DFT results

formula; space group; case; functional; result; experiment
ZnMgSi₂N₄; Pc, #7; neutral V_Mg defect, cell size N_atoms = 32; hybrid DFT (HSE06); "computed widest band gap in the vicinity of the Fermi level 3.584 eV; computed energy gap between occupied and unoccupied states 0.192 eV; total magnetization of the cell 2 Bohr magnetons; largest local spin magnetic moment μ_spin 0.467 Bohr magnetons"; -
wurtzite ZnSe; P6₃mc, #186; neutral Cᵢ defect, cell size N_atoms = 36; AM05; "computed widest band gap in the vicinity of the Fermi level 0.539 eV; computed energy gap between occupied and unoccupied states 0.110 eV"; undoped ZnSe (wurtzite, P63mc): band gap = 2.8 eV
GeSiN₂O; P2₁, #4; Ga_Si defect, site fraction 1/6; PBEsol0; "computed widest band gap in the vicinity of the Fermi level 4.519 eV; computed energy gap between occupied and unoccupied states 0.918 eV; total magnetization of the cell 1 Bohr magnetons; largest local spin magnetic moment μ_spin 0.342 Bohr magnetons"; -
ZnCdTe₂; P3m1, #156; -; hybrid DFT (HSE06); "computed widest band gap in the vicinity of the Fermi level 1.706 eV; computed energy gap between occupied and unoccupied states 1.706 eV"; -
β-Si₃N₄; -; neutral V_N defect (site 2 of 2), cell size N_atoms = 28; DFT-PBEsol; "computed widest band gap in the vicinity of the Fermi level 1.189 eV; computed energy gap between occupied and unoccupied states 0.000 eV"; undoped Si3N4 (amorphous): band gap = 5.0 eV (approximate value)
PdNa₂C₂; P3̄m1, #164; P_C defect, site fraction 1/12; DFT-PBEsol; "computed widest band gap in the vicinity of the Fermi level 0.518 eV; computed energy gap between occupied and unoccupied states 0.000 eV"; undoped PdNa2C2 (P-3m1): smallest direct gap = 2.09 eV (powder, diffuse reflectance)
Sc4YAlN6; C2; C substituting for N (site 1 of 3), 4.17% C; r2SCAN+rVV10; "computed widest band gap in the vicinity of the Fermi level 0.473 eV; computed energy gap between occupied and unoccupied states 0.000 eV"; -
Sn₃HfO₈; Pmmm, #47; neutral V_Sn defect (site 3 of 3), cell size N_atoms = 24; SCAN; "computed widest band gap in the vicinity of the Fermi level 1.833 eV; computed energy gap between occupied and unoccupied states 0.000 eV"; -
ScLa₃O₆; Amm2, #38; -; B3LYP; "computed widest band gap in the vicinity of the Fermi level 5.536 eV; computed energy gap between occupied and unoccupied states 5.536 eV"; -
Cu₂O; P4₂/nnm, #134; biaxially strained by +1.2% in the (001) plane; LDA+U; "computed widest band gap in the vicinity of the Fermi level 0.759 eV; computed energy gap between occupied and unoccupied states 0.759 eV"; unstrained Cu2O (cuprite, Pn-3m): band gap = 2.17 eV
wurtzite LiF; -; H_F defect, site fraction 1/18; PW91; "computed widest band gap in the vicinity of the Fermi level 5.928 eV; computed energy gap between occupied and unoccupied states 5.928 eV"; undoped LiF (NaCl structure, Fm-3m): band gap = 13.6 eV
ZnMg₂O₃; P3̄m1, #164; Ag_Zn defect, site fraction 1/4; DFT-PBE; "computed widest band gap in the vicinity of the Fermi level 1.536 eV; computed energy gap between occupied and unoccupied states 0.000 eV"; -
I-AuBr; -; Cd_Au defect, x_Cd = 6.25%; hybrid DFT (HSE06); "computed widest band gap in the vicinity of the Fermi level 1.118 eV; computed energy gap between occupied and unoccupied states 0.496 eV; total magnetization of the cell 1 Bohr magnetons; largest local spin magnetic moment μ_spin 0.190 Bohr magnetons"; -
In3P2As; P3m1; -; HSE06@PBE; "computed widest band gap in the vicinity of the Fermi level 0.889 eV; computed energy gap between occupied and unoccupied states 0.889 eV"; -
In3Ga2AlN6; Cm; neutral In-on-Ga antisite (site 2 of 2), 36-atom cell; DFT (r2SCAN); "computed widest band gap in the vicinity of the Fermi level 1.036 eV; computed energy gap between occupied and unoccupied states 1.036 eV"; -
WMoS4; P-6m2; -; PW91; "computed widest band gap in the vicinity of the Fermi level 0.903 eV; computed energy gap between occupied and unoccupied states 0.903 eV"; WMoS4 (alloy, P63/mmc): band gap = 1.4 eV (photoluminescence at ambient conditions)